Calculated properties

* Sc3GaO6 in R3: GGA-PBEsol atomic volume 11.1 Å3/atom
* SiGe in Pmna, -2% biaxial strain parallel to (001): GFN1-xTB (tight binding) atomic volume 22.6 Å3/atom
* Hf2MnCo in P4/mmm, P4/mmm ordering, 67% unlike pairs: SevenNet-l3i5 (machine-learned potential) atomic volume 15.8 Å3/atom
* ZrSiO4 in Cmmm: PET-OMat-S+D3(BJ) (machine-learned potential) atomic volume 10.4 Å3/atom; vs experiment: ZrSiO4 (I41/amd): volume 10.94 Å³/atom (diffraction)